[r2SCAN+D3(BJ)] WMo3Se3Te5 (Pm), -1.5% biaxial strain in the (001) plane: lattice parameter along the a axis = 5.998 Å, unit cell dimension b = 3.364 Å, lattice parameter c = 13.96 Å, ρ_calc = 7.936 g/cm3, mean nearest-neighbor separation = 2.645 Å, shortest Mo–neighbor distance in the first coordination shell = 2.595 Å
[DFT (PBEsol)] T1-phase NaNbO3 (Cmcm): lattice parameter along the a axis = 7.721 Å, unit cell dimension b = 7.806 Å, lattice parameter c = 7.812 Å, ρ_calc = 4.624 g/cm3, mean nearest-neighbor separation = 2.074 Å, shortest Na–neighbor distance in the first coordination shell = 2.383 Å [measured: NaNbO3 (lueshite, Pbcm): density = 4.44 g/cm³]
[DFT (PBE)] YMn3Co (R-3m): lattice parameter along the a axis = 8.887 Å, lattice parameter c = 10.63 Å
[DFT (PBEsol)] ScInO3 (R32): lattice parameter along the a axis = 5.397 Å, lattice parameter c = 14.45 Å, ρ_calc = 5.680 g/cm3, mean nearest-neighbor separation = 2.093 Å, shortest Sc–neighbor distance in the first coordination shell = 2.067 Å, longest Sc bond length in the first coordination shell = 2.182 Å
[DFT (PBEsol)] orthorhombic WMo (Cmmm, orthorhombic), +1.5% strain applied along the [001] axis: lattice parameter along the a axis = 3.133 Å, unit cell dimension b = 4.415 Å, lattice parameter c = 4.521 Å, ρ_calc = 14.86 g/cm3, mean nearest-neighbor separation = 2.707 Å, shortest W–neighbor distance in the first coordination shell = 2.707 Å
[DFT (PBE)] trigonal Cd4Hg2SSe5 (P3m1, trigonal), +0.8% isotropic strain within the (11-20) plane: lattice parameter along the a axis = 4.378 Å, lattice parameter c = 21.57 Å, ρ_calc = 5.976 g/cm3, mean nearest-neighbor separation = 2.667 Å, shortest Cd–neighbor distance in the first coordination shell = 2.623 Å, longest Cd bond length in the first coordination shell = 2.701 Å
[PBE+D3(BJ)] rhombohedral Sb2Te3 (R-3m, rhombohedral): lattice parameter along the a axis = 4.273 Å, lattice parameter c = 29.81 Å, ρ_calc = 6.618 g/cm3, mean nearest-neighbor separation = 3.035 Å [measured: a = 4.26, c = 30.44 Å, density = 6.57 g/cm³]
[DFT (PBEsol)] orthorhombic Pt5NiSi3 (Amm2, orthorhombic), -2% isotropic strain within the (001) plane: lattice parameter along the a axis = 3.415 Å, unit cell dimension b = 11.04 Å, lattice parameter c = 6.607 Å, ρ_calc = 14.91 g/cm3, mean nearest-neighbor separation = 2.397 Å, shortest Si–neighbor distance in the first coordination shell = 2.325 Å
[DFT (r2SCAN)] orthorhombic Sc4InN5 (Immm, orthorhombic): lattice parameter along the a axis = 3.211 Å, unit cell dimension b = 4.533 Å, lattice parameter c = 15.99 Å, ρ_calc = 5.205 g/cm3, mean nearest-neighbor separation = 2.236 Å
[DFT (PBEsol)] HfSn3O8 (P2/m), +2.4% biaxial strain in the (001) plane: lattice parameter along the a axis = 4.906 Å, unit cell dimension b = 3.283 Å, lattice parameter c = 9.282 Å, ρ_calc = 7.361 g/cm3, mean nearest-neighbor separation = 2.072 Å, shortest Hf–neighbor distance in the first coordination shell = 2.082 Å
[DFT (PBE)] rhombohedral InGa2AlAs4 (R3m, rhombohedral): lattice parameter along the a axis = 4.138 Å, lattice parameter c = 40.64 Å, ρ_calc = 4.802 g/cm3, mean nearest-neighbor separation = 2.505 Å, shortest Al–neighbor distance in the first coordination shell = 2.468 Å, longest Al bond length in the first coordination shell = 2.513 Å
[DFT (PBEsol)] trigonal Al2Cu (P-3m1, trigonal), +1.5% strain applied along the [1-100] axis: lattice parameter along the a axis = 2.877 Å, lattice parameter c = 6.144 Å, ρ_calc = 4.472 g/cm3, mean nearest-neighbor separation = 2.545 Å, shortest Cu–neighbor distance in the first coordination shell = 2.545 Å, longest Cu bond length in the first coordination shell = 2.877 Å [measured: unstrained Al2Cu (θ, I4/mcm): density = 4.36 g/cm³]
[DFT (PBE)] t-ZrO2, +1% isotropic strain within the (001) plane: lattice parameter along the a axis = 3.659 Å, lattice parameter c = 5.260 Å, ρ_calc = 5.811 g/cm3, mean nearest-neighbor separation = 2.089 Å, shortest Zr–neighbor distance in the first coordination shell = 2.089 Å, longest Zr bond length in the first coordination shell = 2.089 Å [measured: unstrained ZrO2 (P42/nmc): a = 3.599, c = 5.159 Å (powder X-ray diffraction); unstrained ZrO2 (tetragonal, P42/nmc): density = 6.1 g/cm³ (theoretical density)]
[DFT (PBE)] orthorhombic CrSb2 (Fdd2, orthorhombic), -1.5% isotropic strain within the (010) plane: lattice parameter along the a axis = 11.87 Å, unit cell dimension b = 13.93 Å, lattice parameter c = 6.544 Å, ρ_calc = 7.256 g/cm3, mean nearest-neighbor separation = 2.678 Å, shortest Sb–neighbor distance in the first coordination shell = 2.678 Å [measured: unstrained CrSb2 (loellingite, Pnnm): density = 7.24 g/cm³]
[DFT (PBE)] Cd3ZnSeTe3 (R3m): lattice parameter along the a axis = 4.526 Å, lattice parameter c = 44.46 Å, ρ_calc = 5.459 g/cm3, mean nearest-neighbor separation = 2.718 Å
[DFT (PBEsol)] rhombohedral BiSb (R3m, rhombohedral): lattice parameter along the a axis = 4.434 Å, lattice parameter c = 11.37 Å, ρ_calc = 8.508 g/cm3, mean nearest-neighbor separation = 3.004 Å, shortest Sb–neighbor distance in the first coordination shell = 3.004 Å, longest Sb bond length in the first coordination shell = 3.388 Å [measured: BiSb (R-3m): density = 8.392 g/cm³ (284.15 K, specific gravity of Bi-Sb alloy)]
[DFT (PBE)] monoclinic GeSi5N8 (Pm, monoclinic), -4.5% isotropic strain within the (001) plane: lattice parameter along the a axis = 7.371 Å, unit cell dimension b = 2.822 Å, lattice parameter c = 7.854 Å, ρ_calc = 3.744 g/cm3, mean nearest-neighbor separation = 1.718 Å, shortest Si–neighbor distance in the first coordination shell = 1.698 Å
[DFT (PBE)] monoclinic Au6In4SnBi (C2/m, monoclinic), -1.2% isotropic strain within the (010) plane: lattice parameter along the a axis = 14.54 Å, unit cell dimension b = 5.094 Å, lattice parameter c = 9.421 Å, ρ_calc = 11.74 g/cm3, mean nearest-neighbor separation = 2.865 Å, shortest Au–neighbor distance in the first coordination shell = 2.838 Å
[DFT (PBEsol)] tetragonal KFe2BiAs (I4mm, tetragonal): lattice parameter along the a axis = 3.567 Å, lattice parameter c = 16.76 Å, ρ_calc = 6.769 g/cm3, mean nearest-neighbor separation = 2.606 Å, shortest Fe–neighbor distance in the first coordination shell = 2.370 Å, longest Fe bond length in the first coordination shell = 2.678 Å
[DFT (PBE)] monoclinic Ga2AsP (P21/m, monoclinic): lattice parameter along the a axis = 8.024 Å, unit cell dimension b = 3.978 Å, lattice parameter c = 11.28 Å, ρ_calc = 4.525 g/cm3, mean nearest-neighbor separation = 2.392 Å, angle between the a and c axes of the conventional cell = 90.65 deg
[PBE+U] monoclinic Li2MnP2O7 (C2/c, monoclinic): lattice parameter along the a axis = 15.53 Å, unit cell dimension b = 5.012 Å, lattice parameter c = 9.015 Å, angle between the a and c axes of the conventional cell = 114.7 deg
[PBE+U] tetragonal TbGd4Ag2Sb (I4/mcm, tetragonal): lattice parameter along the a axis = 8.191 Å, lattice parameter c = 13.27 Å
[DFT (PBEsol)] rhombohedral Sc2Pt8InSb (R3m, rhombohedral), at 3 GPa: lattice parameter along the a axis = 5.249 Å, lattice parameter c = 25.90 Å, ρ_calc = 15.21 g/cm3, mean nearest-neighbor separation = 2.742 Å, mean distance between the indium site and the 16 closest atoms = 3.101 Å
[DFT (PBE)] tetragonal MnPdCuGe (I41/amd, tetragonal): lattice parameter along the a axis = 3.691 Å, lattice parameter c = 33.82 Å
[DFT (r2SCAN)] Nb2CN (Imma): lattice parameter along the a axis = 6.305 Å, unit cell dimension b = 8.912 Å, lattice parameter c = 6.289 Å, ρ_calc = 7.963 g/cm3, mean nearest-neighbor separation = 2.187 Å
[DFT (PBEsol)] monoclinic Hf2ZrTiN4 (P2/m, monoclinic), -2% isotropic strain within the (001) plane: lattice parameter along the a axis = 5.343 Å, unit cell dimension b = 3.094 Å, lattice parameter c = 5.528 Å, ρ_calc = 10.60 g/cm3, mean nearest-neighbor separation = 2.196 Å, shortest Hf–neighbor distance in the first coordination shell = 2.194 Å
[DFT (PBEsol)] orthorhombic WMo5C6 (Amm2, orthorhombic), -0.5% strain applied along the [001] axis: lattice parameter along the a axis = 5.625 Å, unit cell dimension b = 2.903 Å, lattice parameter c = 14.95 Å, ρ_calc = 10.01 g/cm3, mean nearest-neighbor separation = 2.179 Å, shortest Mo–neighbor distance in the first coordination shell = 2.178 Å
[DFT (PBEsol)] cubic LaAg (Pm-3m, cubic): lattice parameter along the a axis = 3.751 Å, ρ_calc = 7.765 g/cm3, mean nearest-neighbor separation = 3.248 Å [measured: a = 3.79 Å (CsCl type)]
[DFT (PBEsol)] monoclinic Co3Ni3P2As4 (Cm, monoclinic), +1.6% isotropic strain within the (010) plane: lattice parameter along the a axis = 18.64 Å, unit cell dimension b = 3.331 Å, lattice parameter c = 5.055 Å, ρ_calc = 7.561 g/cm3, mean nearest-neighbor separation = 2.244 Å, shortest As–neighbor distance in the first coordination shell = 2.265 Å
[DFT (r2SCAN)] Nb3MoN4 (Pmm2), +1.5% uniaxial strain along [010]: lattice parameter along the a axis = 2.931 Å, unit cell dimension b = 5.802 Å, lattice parameter c = 5.059 Å, ρ_calc = 8.312 g/cm3, mean nearest-neighbor separation = 2.218 Å, shortest N–neighbor distance in the first coordination shell = 2.210 Å
[rev-vdW-DF2] PbGePAs (R3m): lattice parameter along the a axis = 3.949 Å, lattice parameter c = 26.31 Å, ρ_calc = 5.408 g/cm3, mean nearest-neighbor separation = 2.456 Å
[DFT (PBEsol)] orthorhombic In3GaAs3Bi (Amm2, orthorhombic): lattice parameter along the a axis = 4.314 Å, unit cell dimension b = 8.706 Å, lattice parameter c = 12.38 Å, ρ_calc = 6.056 g/cm3, mean nearest-neighbor separation = 2.626 Å